First-principles data

Calculations on magnesium lanthanum iron oxide (MgLa₂FeO₆) (R3̄) with DFT (PBEsol) yield a V/N of 11.3 Å³ per atom.
Calculations on η-AuSn4 (Ccce) (+0.8% biaxial strain in the (010) plane) with r2SCAN meta-GGA yield a V/N of 25.7 Å³ per atom. Experimentally, unstrained AuSn4 (Aea2) has a volume of 24.84 Å³/atom (diffraction).
With HSE06 hybrid DFT, we obtain for RbO₄Cl (I4̄2m) a V/N of 19.9 Å³ per atom. In experiments on RbO4Cl (Pnma), the volume is 16.82 Å³/atom (diffraction).
Calculations on MgPbCdSnTe₄ (P2/m) with DFT (PBEsol) yield a V/N of 29.4 Å³ per atom.
Calculations on CH2ClF (P21) (at 4 GPa) with rVV10 yield a V/N of 10.5 Å³ per atom. Measurements on CH2ClF (P21) at ambient pressure find a volume of 13.39 Å³/atom (30 K, diffraction).
Calculations on In7PAs6 (R3m) with GFN1-xTB (tight binding) yield a V/N of 27.9 Å³ per atom.
With r2SCAN+SOC, we obtain for the Cu-Sn compound Cu₃Sn (P6₃/mmc) (+2% biaxial strain parallel to (0001)) a V/N of 14.4 Å³ per atom. As measured, unstrained Cu3Sn (Cmcm) has a volume of 14.28 Å³/atom (293 K, diffraction).
Calculations on Zr₂IrPtCu₂Al₂ (P4̄m2) with PET-MAD-S 1.6 (machine-learned potential) yield a V/N of 15.7 Å³ per atom.
With HSE12s, we obtain for boron monophosphide (BP) (P6₃/mmc) (under an applied pressure of 2 GPa) a V/N of 10.0 Å³ per atom. In the lab, BP (F-43m) at ambient pressure shows a volume of 11.77 Å³/atom (diffraction).
With r2SCAN meta-GGA, we obtain for Hf₃Ti₃Mo₂WCu₃ (Imm2) a V/N of 16.2 Å³ per atom.
Calculations on GeHfO₃ (P2₁/m) with DFT (PBEsol) yield a V/N of 13.4 Å³ per atom.
Calculations on gallia (Ga₂O₃) (P6₃/mmc) with DFT (PBEsol) yield a V/N of 10.3 Å³ per atom. Experiment gives Ga2O3 (C2/m) a volume of 10.44 Å³/atom (273 K, diffraction).
With rev-vdW-DF2, we obtain for barium tin telluride (Ba₂SnTe₃) (P3̄m1) a V/N of 40.2 Å³ per atom.
Calculations on NaRhTe2 (R-3m) with DFT (PBEsol) yield a V/N of 24.9 Å³ per atom.
With r2SCAN meta-GGA, we obtain for aluminum orthoniobate (AlNbO₄) (P2/c) a V/N of 10.0 Å³ per atom.
With mBEEF, we obtain for magnesium yttrium zirconium nitride (MgY₂ZrN₄) (I4̄2m) a V/N of 16.2 Å³ per atom.